Calculated properties

We ran evGW0 on rhombohedral Ga₂MgO₄ (space group R3m, #160) and found that its computed band gap is 5.54 eV.
We ran r2SCAN on hexagonal HfZr₂(112̄2) (space group P6/mmm, #191) and found that its work function is 3.70 eV.
We ran r²SCAN+rVV10 on monoclinic O₂₀Pb₂SnTi₇ (space group P2/c, #13) and found that its volume is 10.9 Å³/atom.
We ran r2SCAN on tetragonal Cl₄Li₂Zn (space group I4/mmm, #139) and found that its volume is 18.8 Å³/atom. In experiments on Cl4Li2Zn (Fd-3m), the volume is 19.77 Å³/atom (diffraction).
When Ca on 2-plane MgS on InP(110) is calculated with PBEsol line-up and work functions (HSE06 valence edge cancels), the pinning slope S is 0.43.
When ZnSe–ZnTe alloy (50% ZnTe) doped with Li to 10^16 cm⁻³ and grown at 600 °C at anion share 0.5 is calculated with VASP (PBEsol with hybrid band edges), the log10 of the holes per cm³ is 15.15, the log10 of the compensating charge per cm³ is 15.63, the log10 of the solubility per cm³ is 19.89 and the supersaturation is -0.614 eV.
When Al₃InP₄ (1.25 µm, 1e15 cm⁻³ doping) is calculated with PBE phonon scattering with HSE06-matched bands in an energy-diffusion equation, the electrons' drift velocity at breakdown is 0.663 10⁷ cm/s.
We ran VASP (PBEsol with hybrid band edges) on CuI:Li ([Li] = 10^18.3 cm⁻³, growth temperature 225 °C, anion share 0.6) and found that its log10 of the holes per cm³ is 18.49 and its log10 of the compensating charge per cm³ is 16.97.